{"compound": "Fe4CaSb12 skutterudite", "method": "rev-vdW-DF2", "longitudinal speed of sound [km/s]": 4.50, "transverse speed of sound [km/s]": 2.57, "Debye temperature [K]": 298}
{"compound": "wurtzite InN", "space_group": "P63mc", "method": "DFT-PBE", "lattice constant a [Å]": 3.580, "lattice constant c [Å]": 5.786, "measured": "a = 3.533, c = 5.693 Å (300 K)"}
{"compound": "Ga4SnSe7", "space_group": "Pc", "method": "BEEF-vdW", "lattice constant a [Å]": 7.782, "lattice constant b [Å]": 6.871, "lattice constant c [Å]": 13.417, "cell angle β [degrees]": 106.18, "measured": "a = 7.577, b = 6.666, c = 13.023 Å (293 K, X-ray diffraction, on the paper's own axes)"}
{"compound": "PtCaO3", "space_group": "Cmcm", "method": "MS2", "volume [Å³ per atom]": 11.4, "measured": "volume 11.40 Å³/atom (diffraction)"}
{"compound": "Cr3Si", "space_group": "Pm-3n", "method": "BEEF-vdW", "net moment [μB per atom]": 0.00}
{"compound": "BaNaP3O9", "space_group": "P2_12_12_1", "system": "at the r2SCAN geometry", "method": "G0W0 and the Bethe-Salpeter equation, for the lowest exciton, which may be dark or indirect", "calculated optical gap [eV]": 8.03}
{"compound": "Rb2ZrF6", "space_group": "P-3m1", "method": "r2SCANh", "remark": "the highest of several in any direction", "LO phonon at Γ [cm⁻¹]": 589}
{"compound": "1T-CrTe2", "space_group": "P-3m1", "method": "MS2", "net moment [μB per atom]": 0.85, "measured": "saturation moment per atom 0.5667 μB"}